## Zn8Se3Te5 (P3m1, trigonal)
DFT-r2SCAN results
volume: 26.4 Å³ per atom

## BeSiSb2 (Amm2, orthorhombic)
DFT-HSE06 results
remark: doubtful: the cell isn't fully relaxed
volume: 24.3 Å³ per atom

## Ni3Sb (Pm-3m)
vdW-DF-cx results
volume: 12.7 Å³ per atom
lab value: Ni3Sb (Pmmn): volume = 13.02 Å³/atom (diffraction)

## Al2CuCo (Cmme, orthorhombic)
r2SCAN+rVV10 results
volume: 12.1 Å³ per atom

## IrBa3O6 (C2/m, monoclinic), -2.4% biaxial strain in the (010) plane
DFT-r2SCAN results
volume: 16.5 Å³ per atom

## NiAs-type NbS (P63/mmc, hexagonal), +3% uniaxial strain along [1-100]
HSE12 results
volume: 15.4 Å³ per atom
lab value: unstrained NbS (P63/mmc): volume = 15.42 Å³/atom (diffraction)

## In2AuTi3 (P4/mmm, tetragonal), -3% biaxial strain in the (001) plane
DFT-r2SCAN results
volume: 17.8 Å³ per atom

## ZnCo2W (P4/mmm, tetragonal), -0.8% biaxial strain in the (001) plane
DFT-PBEsol results
volume: 12.0 Å³ per atom

## HgCa3O (Pm-3m, cubic)
optB86b-vdW results
volume: 22.1 Å³ per atom

## Re2NbS2Se4 (P3m1, trigonal)
BEEF-vdW results
volume: 22.0 Å³ per atom

## NiAg4Al5 (P3m1), -3% biaxial strain in the (0001) plane
EAM (force field) results
remark: doubtful: it relaxed to a cell whose proportions differ from the given one's by over 8%
volume: 15.8 Å³ per atom

## MnMgF6 (P312, trigonal)
DFT-PBEsol results
volume: 11.1 Å³ per atom

## AlB2-type HfB2 (P6/mmm), +3% uniaxial strain along [1-100]
DFT-PBEsol results
volume: 10.0 Å³ per atom
lab value: unstrained HfB2 (P6/mmm): volume = 9.90 Å³/atom (diffraction)

## AuAgLi2As4 (P1, triclinic)
DFT-PBEsol results
volume: 19.5 Å³ per atom

## Zn6Au8TiHf (Cmmm, orthorhombic)
DFT-r2SCAN results
volume: 16.3 Å³ per atom

## PbZrO3 (Pbam)
DFT-HSE06 results
volume: 14.3 Å³ per atom
lab value: volume = 14.25 Å³/atom (300 K, diffraction)

## Ti2MgHfAs2 (I4mm, tetragonal)
vdW-DF-C09 results
volume: 17.5 Å³ per atom

## ReTiAs2 (Pmc21, orthorhombic)
PET-OMat-S (machine-learned potential) results
volume: 16.4 Å³ per atom

## Ge3Sn4C3 (R3m, rhombohedral), at 2.5 GPa
DFT-PBEsol results
volume: 18.3 Å³ per atom

## Nb5Ba2O9 (P4/mmm, tetragonal), +3% biaxial strain in the (001) plane
r2SCAN+SOC results
volume: 13.9 Å³ per atom
lab value: unstrained Nb5Ba2O9 (P4/mmm): volume = 13.29 Å³/atom (diffraction)

## CoPt2W (Cmcm, orthorhombic), at 2 GPa
EAM (force field) results
volume: 14.5 Å³ per atom

## NbAlSr2O6 (P4/mmm, tetragonal), P4/mmm order with 33% unlike pairs
MACE-MPA-0 (machine-learned potential) results
volume: 12.5 Å³ per atom

## Sn2Pb2SeS3 (Cmmm, orthorhombic), +0.5% uniaxial strain along [001]
N12 results
volume: 25.8 Å³ per atom

## VMgO3 (Cmcm, orthorhombic), -2% biaxial strain in the (010) plane
DFT-PBEsol results
volume: 13.5 Å³ per atom
lab value: unstrained VMgO3 (Cmmm): volume = 13.88 Å³/atom (diffraction)

## Fe3CeB2 (P6/mmm, hexagonal)
SOGGA results
volume: 10.6 Å³ per atom

## PbInCa (P63/mmc, hexagonal), at 2 GPa
DFT-r2SCAN results
volume: 27.4 Å³ per atom

## ZnMg4SSe4 (P1, triclinic), -3% uniaxial strain along [001]
DFT-PBEsol results
volume: 24.4 Å³ per atom

## GaHg2CuSe4 (Cm, monoclinic)
DFT-r2SCAN results
volume: 25.5 Å³ per atom

## Ag8In3Sn (R3m), +3% uniaxial strain along [0001]
HSE12 results
volume: 20.7 Å³ per atom

## Fe5Si (P-3m1, trigonal)
MACE-MPA-0 (machine-learned potential) results
volume: 11.4 Å³ per atom

## ZnRu2CrN (P4/mmm, tetragonal)
GAM results
volume: 12.8 Å³ per atom

## Ti3NiPt2 (R3m, rhombohedral)
DFT-HSE06 results
volume: 17.7 Å³ per atom